Crystal  Symmetry  Case  Theory  Computed electronic band gap [eV]  measured
RbAlGeO₄  Pna2₁  -  HSE06  5.6  -
MnIn₄As₅  I-4  -  r2SCAN  0.0  -
GeSiSe₄  I-4  -  HSE06  2.3  -
Ru₃IrHTe₈  P-1  spin-restricted  r2SCAN  0.0  -
Ba₂La₃Al₂O₉  I4/mmm  -  r2SCAN  0.0  -
ThGe  Fm-3m  -  PBEsol  0.0  -
TlAg₁₆Al₁₅Te₈S₂₄  P1  -  r2SCANh  2.3  -
Zn₉P₂Se₆  Imm2  -  r2SCAN+rVV10  0.5  -
Sr3As8Te3  C2/m  -  HSE06  0.0  -
CdSiO₃  P-1  -  HSE06  4.4  CdSiO3 (P21/c): band gap = 5.1 eV (powder, 10 K, synchrotron UV-VUV luminescence excitation edge)
BaSb₂P  C2/m  -  HSE06  0.0  -
Li₄La₂BeSiO₈  P-42m  -  HSE06  5.9  -
Mg₄InPTe₄  Cmc2₁  start: r²SCAN  GW (G0W0 from r2SCAN)  3.3  -
KMo₂SbSe  P-6m2  -  HSE06  0.1  -
As₂Te₃  P-3c1  -  r2SCAN+rVV10  0.5  As2Te3 (monoclinic, C2/m): band gap = 1.0 eV (0 K)
NaAg₃Hg₂Ge₂S₈  P-4  -  DD-RSH-CAM with spin-orbit coupling  2.3  -